| formula | space group | system | functional | remark | magnetic moment per atom [μ_B/atom] | experiment |
|---|---|---|---|---|---|---|
| rhombohedral AgF6Mn | R-3, rhombohedral | - | DFT (PBEsol) | - | 0.25 | - |
| orthorhombic Co2InY | Pmma, orthorhombic | - | EV93 | - | 0.71 | - |
| cubic Co2GeMn | Fm-3m, cubic | - | SCAN | - | 1.26 | saturation moment per atom = 1.27 μB (low temperature compared to Tc, SQUID magnetometry) |
| L10 FeNi | - | - | DFT-LDA | - | 1.45 | FeNi (alloy, Fm-3m): saturation moment per atom = 1.64 μB (magnetic induction) |
| UPSe | P4/nmm | - | DFT (r2SCAN) | - | 0.83 | UPSe (I4/mmm): saturation moment per atom = 0.3433 μB (5 K, spontaneous moment from easy-axis magnetisation) |
| monoclinic CrPt5 | Pm, monoclinic | +2.4% strain along [010], no Poisson relaxation | MS-PBEl | - | 0.00 | - |
| orthorhombic FePtRuV | Pmmm, orthorhombic | - | WC | doubtful | 0.45 | - |
| rhombohedral InTe2Tm | R-3m, rhombohedral | - | HSEsol | - | 0.48 | - |
| γ′-AlCo3 | - | (001) biaxial strain, ε = +3% | HLE17 | - | 1.04 | - |
| γ-manganese sulfide | - | up-up-down-down antiferromagnetic order | hybrid DFT (HSE06) | - | 0.00 | - |
| rhombohedral C4CrV2Zr | R3m, rhombohedral | with the lattice vectors of ZrNb2CrC4 | DFT (r2SCAN) | doubtful | 0.27 | - |
| TiCl3 | - | sheet | DFT-LDA | - | 0.25 | - |
| tetragonal CuDy2Ga | P4/mmm, tetragonal | uniaxial strain ∥ [001]: -1.5% | HISS | not the ground state | 2.58 | - |
| tetragonal CoTa2W2 | I4/mmm, tetragonal | - | DFT (PBEsol) | not the ground state | 0.14 | - |
| trigonal FeNiSe | P-3m1, trigonal | - | LDA (VWN) | - | 0.90 | - |
| orthorhombic Al6Co5Pd | Cmmm, orthorhombic | - | LAK | - | 0.23 | - |
| orthorhombic CuLa2MnSi4 | Amm2, orthorhombic | - | DFT (r2SCAN) | - | 0.39 | - |
| Co2Au2InSb | P-6m2 | - | DFT-LDA | - | 0.12 | - |
| rhombohedral AuCu3DyIn | R3m, rhombohedral | - | DFT (r2SCAN) | - | 0.82 | - |
| paramelaconite (Cu4O3) | - | - | LAK | - | 0.29 | - |
| rhombohedral NaO2Sm | R-3m, rhombohedral | - | DFT (PBEsol) | - | 1.25 | - |
| orthorhombic Sc4Se3Ti | Cmmm, orthorhombic | - | hybrid DFT (HSE06) | not the ground state | 0.48 | - |
| cubic CoO6Pb2V | Fm-3m, cubic | with the lattice vectors of Pb2CoNbO6 | DFT (r2SCAN) | doubtful: the cells may be in different spin or electronic states, so their differences needn't come from the stated change | 0.40 | - |
| Ca3HfCrO7 | I4mm | - | WC | - | 0.17 | - |
| trigonal MoO6V2 | P-31m, trigonal | - | PBEsol+U | - | 0.44 | - |
| cubic triiron silicide (Fe3Si) | Fm-3m, cubic | uniaxial strain ∥ [001]: -1.2% | LDA (VWN) | - | 1.07 | unstrained Fe3Si (DO3, Fm-3m): saturation moment per atom = 1.2 μB (extrapolated to 0 K) |
| Mn4Pt2CuAg | C222 | - | DFT (r2SCAN) | - | 0.01 | - |
| Pt2Ni | Cmcm | - | PBEsol+SOC | - | 0.33 | - |
| orthorhombic Al5Co2NiPt2 | Amm2, orthorhombic | uniaxial strain ∥ [010]: -1.2% | hybrid DFT (HSE06) | - | 0.27 | - |
| monoclinic Mo4ReS9Te | Cm, monoclinic | - | HSE03 | - | 0.04 | - |
| monoclinic Al2CoCu6Rh3 | Cm, monoclinic | - | r²SCAN+rVV10 | - | 0.23 | - |
| trigonal BaIrO6Si | P312, trigonal | +2.25% [0001]/[11-20] shear strain | DFT (r2SCAN) | - | 0.33 | - |